We ran HSE06 hybrid DFT on CuVS2 [P-3m1] (remark: not the ground state) and found that its net moment is 0.5 μB per atom. We ran PBE+U on CuCoCrO4 [Cmcm] and found that its net moment is 0.6 μB per atom. We ran r2SCAN meta-GGA on the W-Mn compound WMn [Cmmm, #65] and found that its net moment is 1.0 μB per atom. When rubidium indium vanadium oxide (Rb2In2V2O7) [P-31m, #162] is calculated with r2SCAN meta-GGA, the net moment is 0.3 μB per atom. We ran DFT-LDA on iron sulfide (FeS) [P-62c, #190] and found that its net moment is 0.4 μB per atom. We ran r²SCAN+rVV10 on the Ir-Co-Ni compound IrCo2Ni [Pmm2, #25] and found that its net moment is 1.3 μB per atom. We ran rev-vdW-DF2 on NiTiCl6 [R3] (+3% biaxial strain in the (0001) plane, other dimensions held) and found that its net moment is 0.2 μB per atom. When cobalt chromium oxide (CoCrO4) [Cmcm, #63] (+1.6% biaxial strain in the (010) plane) is calculated with DFT (PBE), the net moment is 0.5 μB per atom. We ran PBE0 on Mn2SeSO8 [Amm2, #38] (spins alternating (100) planes) and found that its net moment is 0.0 μB per atom. We ran rev-vdW-DF2 on Cr2PtSe2Te4 [P3m1, #156] (+1.5% biaxial strain in the (0001) plane) and found that its net moment is 0.6 μB per atom. We ran HSE06 hybrid DFT on Mn2PF [Pm, #6] and found that its net moment is 0.0 μB per atom. We ran revPBE on CoAg2 [P-3m1] (on the lattice of CoCu2) and found that its net moment is 0.4 μB per atom. When the Pd-Ni-Al compound PdNi9Al2 [P4/mmm, #123] (-3% biaxial strain in the (001) plane) is calculated with WC (remark: doubtful), the net moment is 0.2 μB per atom. We ran rSCAN on chromium titanium niobium nitride (CrTiNbN3) [P-3m1, #164] and found that its net moment is 0.4 μB per atom. When V3Se4 [C2/m] (+2% biaxial strain in the (001) plane, other dimensions held) is calculated with DFT (PBEsol), the net moment is 0.3 μB per atom. We ran DFT-LDA on a 2D sheet of HfVS3Se (on the lattice of HfSnS3Se) and found that its net moment is 0.2 μB per atom. When CdMn3Se4 [P3m1] (+2.4% biaxial strain in the (0001) plane, other dimensions held) is calculated with r2SCAN meta-GGA, the net moment is 1.9 μB per atom. When CrFeBSb [Pmn21, #31] is calculated with PBE+D2, the net moment is 1.0 μB per atom. We ran HSE06 hybrid DFT on NbVO4 [P2/m] (remark: not the ground state) and found that its net moment is 0.0 μB per atom. When NaLiFe2F6 [Amm2] (+2% uniaxial strain along [001]) is calculated with DFT-LDA, the net moment is 0.8 μB per atom. When barium iron niobium oxide (Ba2FeNbO6) [Amm2, #38] (spins ferromagnetic) is calculated with r2SCAN meta-GGA, the net moment is 0.5 μB per atom. We ran r2SCAN meta-GGA on FeNbAs2Cl2 [P-6m2, #187] (spins ferromagnetic) and found that its net moment is 0.4 μB per atom. When lithium manganese fluoride (Li4MnF7) [F-43m, #216] is calculated with DFT (PBEsol), the net moment is 0.3 μB per atom. When the Co-Ir-Ag-Cu compound CoIrAgCu [P3m1, #156] (on the lattice of RuIrAgCu) is calculated with DFT (PBE) (remark: doubtful), the net moment is 0.6 μB per atom. We ran WC on Tb2BiO2 [I4/mmm] (+3% biaxial strain in the (100) plane, other dimensions held) and found that its net moment is 2.4 μB per atom. When the Co-Pt-Al compound CoPtAl [P3m1, #156] is calculated with WC, the net moment is 0.2 μB per atom. When Sr2HfRuO6 [I4/m] is calculated with WC, the net moment is 0.2 μB per atom. We ran r2SCAN meta-GGA on the Fe-Co-Ni compound FeCoNi [P3m1, #156] (+3.6% shear strain between [0001] and [1-100]) and found that its net moment is 1.8 μB per atom. Experimentally, unstrained Fe0.333Co0.333Ni0.333 (alloy, Fm-3m) has a saturation moment per atom of 1.702 μB (5 K, SQUID magnetometry). When MnNbAs2 [P-3m1] is calculated with DFT (PBE) (remark: doubtful: it relaxed to a cell whose proportions differ from the given one's by over 8%), the net moment is 0.9 μB per atom. When vanadium platinum telluride (VPtTe4) [P2/m, #10] (+6.75% shear strain between [100] and [010]) is calculated with optB88-vdW, the net moment is 0.3 μB per atom. We ran r2SCAN meta-GGA on bismuth ruthenium titanium oxide (Bi2RuTiO6) [P4/mmm, #123] and found that its net moment is 0.1 μB per atom. When ordered NaMnP0.25As0.75 [Pmm2, #25] is calculated with DFT-LDA, the net moment is 0.5 μB per atom.